Simulation summary

r2SCAN meta-GGA predicts that a random substitutional alloy of Ca0.25Sr0.75Rh2Ge2 (I4/mmm) has a cell volume per atom of 19 A^3/atom. r2SCAN+rVV10 gives a random substitutional alloy of Mg0.25Mn0.75Se (F-43m) a cell volume per atom of 25 A^3/atom. r2SCAN+rVV10 predicts that a random alloy of As1.467Sb0.533Te3 (R-3m) has a cell volume per atom of 30 A^3/atom. r2SCAN+rVV10 gives a random substitutional alloy of Zr0.762W0.238S2 (P-3m1) a cell volume per atom of 22 A^3/atom. r2SCAN meta-GGA gives D019 WIr3 a cell volume per atom of 14 A^3/atom. Measurements on WIr3 (P63/mmc) find a volume of 14.35 Å³/atom (diffraction). r2SCAN meta-GGA predicts that Nb2O5 (C2) has a cell volume per atom of 11 A^3/atom. Experimentally, Nb2O5 (C2/c) has a volume of 11.91 Å³/atom (diffraction). r2SCAN meta-GGA gives a random substitutional alloy of Sc0.233Sr0.767Ge (Cmcm) a cell volume per atom of 27 A^3/atom. r2SCAN+rVV10 gives MoTe2 (Cmce) a cell volume per atom of 26 A^3/atom. Measurements on MoTe2 (P63/mmc) find a volume of 24.96 Å³/atom (diffraction). r2SCAN+rVV10 gives a random alloy of GaTe0.364Se0.636 (P63/mmc) a cell volume per atom of 27 A^3/atom. r2SCAN meta-GGA predicts that a random substitutional alloy of NbV0.75P0.25O5 (Pnma) has a cell volume per atom of 16 A^3/atom. r2SCAN+rVV10 predicts that BiMoS (C2/m) has a cell volume per atom of 22 A^3/atom. r2SCAN+rVV10 predicts that SrSb2F12 (P-1) has a cell volume per atom of 13 A^3/atom.